First-principles data

With PBE+D3(BJ), we obtain for VSn$_4$S$_9$Se [P3m1, #156] (+2.4% isotropic strain within the (0001) plane) a net magnetic moment μ of 0.07 Bohr magnetons per atom. With DFT (PBEsol), we obtain for L12 FePd$_3$ (+1.6% isotropic strain within the (110) plane) a net magnetic moment μ of 1.08 Bohr magnetons per atom. Experiment gives unstrained FePd3 (Pm-3m) a saturation moment per atom of 1.1 μB (magnetic induction). Calculations on LuVIn [Fmm2] (-1.5% biaxial strain in the (010) plane) with DFT (PBEsol) yield a net magnetic moment μ of 0.00 Bohr magnetons per atom. With DFT (LDA), we obtain for Fe$_5$Co$_4$Pd [P4/mmm, #123] a net magnetic moment μ of 2.04 Bohr magnetons per atom. With DFT (PBE), we obtain for monoclinic NiWO$_4$ (-2% isotropic strain within the (100) plane) a net magnetic moment μ of 0.33 Bohr magnetons per atom. With DFT (r2SCAN), we obtain for Co4BiB3O10 [Cm] a net magnetic moment μ of 0.00 Bohr magnetons per atom. With optB88-vdW, we obtain for Ca3TiCAs2 [P-6m2] (at 2 GPa) (remark: not the ground state) a net magnetic moment μ of 0.17 Bohr magnetons per atom. With PBE+U, we obtain for EuCoInSn$_3$ [Cmmm, #65] a net magnetic moment μ of 1.19 Bohr magnetons per atom.